{"formula": "Y5CoAg4", "sg": "P4/mmm", "xc": "r2SCAN", "theoretical band-gap energy [eV]": 0.0}
{"formula": "Ca7IrN6", "sg": "Ibam", "xc": "HSE06", "theoretical band-gap energy [eV]": 1.2}
{"formula": "Sc4ON", "sg": "Imma", "xc": "r2SCAN", "theoretical band-gap energy [eV]": 0.0}
{"formula": "Ca2MgReN4", "sg": "Pmn21", "xc": "r2SCAN", "theoretical band-gap energy [eV]": 0.3}
{"formula": "Cs2Te2", "sg": "Pbam", "xc": "HSE06", "theoretical band-gap energy [eV]": 1.8}
{"formula": "Cs2HfSeS2", "sg": "Cmcm", "xc": "HSE06", "theoretical band-gap energy [eV]": 2.8}
{"formula": "Mg2SnBr6", "sg": "P-31m", "xc": "HSE06", "theoretical band-gap energy [eV]": 3.6}
{"formula": "CdMnAl4Se8", "sg": "P-4", "xc": "HSE06", "theoretical band-gap energy [eV]": 3.2}
{"formula": "Ta3S4", "sg": "C2/m", "xc": "r2SCAN", "theoretical band-gap energy [eV]": 0.0}
{"formula": "AgSbS3", "sg": "R-3", "xc": "HSE06", "theoretical band-gap energy [eV]": 1.0}
{"formula": "LiCa4B3N6", "sg": "Im-3m", "xc": "HSE06", "theoretical band-gap energy [eV]": 3.4}
{"formula": "Ta2WTe6", "sg": "C2/m", "xc": "r2SCAN+rVV10", "theoretical band-gap energy [eV]": 0.0}
{"formula": "Ta5Mn4Pd", "sg": "P4/mmm", "xc": "r2SCAN", "theoretical band-gap energy [eV]": 0.0}
{"formula": "MoRuGe", "sg": "P-6m2", "xc": "HSE06", "theoretical band-gap energy [eV]": 0.0}
{"formula": "YVO2(SeO3)2", "sg": "Aem2", "xc": "HSE06", "theoretical band-gap energy [eV]": 2.6, "measured": "band gap = 2.7 eV (powder, UV-vis diffuse reflectance)"}
{"formula": "Cu(NH3)Cl", "sg": "I2_13", "xc": "HSE06", "theoretical band-gap energy [eV]": 3.7}